DFT results

According to MGGAC, Cs4Ag2PAs (space group Amm2) (-0.8% biaxial strain in the (100) plane) has a calculated band gap of 1.46 eV. According to PET-MAD-S 1.6 (machine-learned potential), CuInSeS (space group P-4) has a shear modulus (Hill average) of 22.15 GPa, a Young's modulus (Hill average) of 59.49 GPa, an elastic constant C11 of 78.66 GPa, an elastic constant C12 of 54.34 GPa, an elastic constant C13 of 55.48 GPa and an elastic constant C33 of 80.46 GPa. According to HSE, Hf3Bi2Sb (space group Cmcm) has a density of states within about 0.4 eV of the Fermi level of 0.405 states/eV per atom. At the GLLB-SC level, orthorhombic Ba2CaAs2 (space group Ibam) shows a hole mass (harmonic mean over directions) of 0.439 m_e. According to r²SCAN, orthorhombic MgSb2 (space group Cmce) has a volume of 28.6 Å³/atom. According to HSE, tetragonal Zr8Ru3Zn (space group P4/mmm) (remark: without LO-TO splitting) has a highest zone-center phonon of 257 cm-1. At the rev-vdW-DF2 level, SnVMoS6 (space group P3m1) shows a calculated band gap of 0.00 eV. At the TASK level, rhombohedral RaSnF6 (space group R-3) shows an electron effective mass of 0.77 m_e. According to r²SCAN, monoclinic In4BAs3Sb2 (space group Cm) (+1% (001) biaxial strain) has a lattice constant a of 14.28 Å, a lattice constant b of 4.273 Å, a lattice constant c of 10.41 Å, a density of 5.620 g/cm³, a mean distance to the nearest neighbour of 2.480 Å and a shortest distance from Sb to its first shell of neighbours of 2.322 Å. According to HSE, trigonal InAl3As2P2 (space group P3m1) (-1% strain applied along the [11-20] axis) has a volume of 22.8 Å³/atom. Measurements on Sb2S3 (orthorhombic) find a band gap of 1.7 eV (0 K, approximate). At the HSE level, rhombohedral diantimony trisulfide (space group R-3c) shows a calculated band gap of 1.65 eV. At the r²SCAN level, tetragonal Sr3Ga2Cu2O5Se2 (space group I4/mmm) (+0.5% strain applied along the [100] axis) shows a volume of 15.0 Å³/atom. At the r²SCAN level, Ga2Al4Sb5As (space group Cm) shows a mean distance from the Sb site to its 4 nearest neighbours of 2.662 Å. At the PET-OMat-S (machine-learned potential) level, triclinic Al4SiGeS10 (space group P1) shows a bulk modulus of 23 GPa. According to GGA-PBEsol, cubic Cs2AgRhF6 (space group Fm-3m) has a median energy of the optical transitions of 7.676 eV, a Poisson's ratio (Hill average) of 0.362, a longitudinal speed of sound in a polycrystal of 3.595 km/s, a transverse speed of sound in a polycrystal of 1.673 km/s and an elastic Debye temperature of 218.2 K. When Cs2SnCl6 (Fm-3m) is measured, the volume is 30.97 Å³/atom (diffraction). According to MACE-MPA-0 (machine-learned potential), vacancy-ordered double perovskite Cs2SnCl6 (space group Fm-3m) has a volume of 34.6 Å³/atom.